When BeCdSeTe3Zn2 [Pm] (at 4 GPa) is calculated with GGA-PBEsol, the lowest optical phonon frequency at Γ (imaginary shown as negative) is 27.35 1/cm.
When Al2CO [P-4m2] is calculated with r²SCAN, the formation energy from the elements is -1.5 eV per atom.
We ran sX-LDA on B1 CdS and found that its calculated electronic band gap is 1.0 eV. Experiment gives CdS (hexagonal, P63mc) a band gap of 2.42 eV.
We ran HISS+SOC on CaO6PbSe [P312] and found that its volume is 13 Å^3/atom.
When Mo3N4V [P-3m1] is calculated with GGA-PBEsol, the bulk resistivity at room temperature is 21 μΩ-cm.
We ran HSE06 on Ag2RuSc3 [P4/mmm] (-1% [001] uniaxial strain) and found that its volume is 19 Å^3/atom.
When Hg4Mg2Se3Te3 [P1] is calculated with HLE17, the directionally averaged hole effective mass (harmonic mean) is 0.233 m₀.
When GePdSiTa [Pmn21] is calculated with r²SCAN, the D(E) averaged from about 0.2 eV below to about 0.2 eV above EF is 0.520 states/eV per atom, the modulus of rigidity (Hill average) is 49.07 GPa, the Hill Young's modulus EH is 133.2 GPa, the VRH Poisson's ratio is 0.357, the isotropic aggregate VP is 4.689 km s⁻¹ and the polycrystalline transverse sound velocity is 2.210 km s⁻¹.
We ran DD-r2SCANH on ordered In0.4Ga0.2Al0.4N [R3m] (+2% [1-100] uniaxial strain) and found that its calculated direct gap Eg,dir is 2.285 eV.
We ran GGA-PBEsol on ordered Cd0.2Zn0.8S0.6Te0.4 [R3m] (+1.5% biaxial (11-20) strain at constant perpendicular cell length) and found that its energy relative to the unstrained structure is 4.568 meV atom⁻¹ and its mean in-plane normal stress in the tension-positive convention is 1.998 GPa.
We ran rev-vdW-DF2 on PtSn2Te6 [P-3m1] and found that its formation energy from the elements is -0.2 eV per atom.
When GaOSe2Y [P4/nmm] is calculated with LDA, the average electron effective mass is 0.61 m₀.
When HfPt2Se4Te2 [P-3m1] is calculated with LDA (VWN) (remark: doubtful), the D(E) averaged from about 0.2 eV below to about 0.2 eV above EF is 0.324 states/eV per atom.
We ran r2SCAN+D3(BJ) on β-AuSe [C2/m] (+1.5% uniaxial strain along [001]) and found that its longest Se bond length in the first coordination shell is 2.499 Å.
We ran HSE06 on Br5CsInRb [Pmmm] and found that its volume is 42 Å^3/atom.
We ran MS-PBEl on MoPt [Pmma] (-1.6% biaxial strain in the (010) plane) and found that its D(E) averaged from about 0.2 eV below to about 0.2 eV above EF is 0.689 states/eV per atom, its average vF is 3.758 10⁵ m/s, its energy relative to the unstrained structure is 16.72 meV atom⁻¹ and its mean in-plane normal stress in the tension-positive convention is -10.93 GPa.
We ran mBEEF on rock-salt SSr and found that its volume is 28 Å^3/atom. As measured, SSr (Fm-3m) has a volume of 27.27 Å³/atom (diffraction).
We ran GGA-PBEsol on K2AuH5 [I4mm] and found that its formation energy from the elements is -0.2 eV per atom.
We ran BLYP+D3(BJ) on Br2CaO4 [Ccce] and found that its static dielectric constant κ is 7.
When Zr2TiSe4Te2 [C2/m] is calculated with rVV10, the formation energy from the elements is -1.1 eV per atom.
We ran GGA-PBEsol on AuF6Rb [R-3m] and found that its lowest optical phonon frequency at Γ (imaginary shown as negative) is -33.75 1/cm, its average high-frequency dielectric constant is 2.399, its direction-averaged n(0) is 1.549 and its signed birefringence (nε − nω) is 0.042.
We ran MS-B86bl on C2CsCu [P42/mmc] (-0.75% [110] uniaxial strain) and found that its calculated direct gap Eg,dir is 2.016 eV.
When BaBr2SrTe [P2/m] is calculated with PBEsol+D3, the average electron effective mass is 0.45 m₀.
When MnVZr2 [R-3m] is calculated with GGA-PBEsol, the mass density is 7.176 g/cm^3, the average nearest-neighbour interatomic distance is 2.781 Å, the lattice parameter a is 4.536 Å, the lattice constant c is 11.23 Å and the ⟨dNN⟩ (Mn site, 8-fold coordination) is 2.788 Å.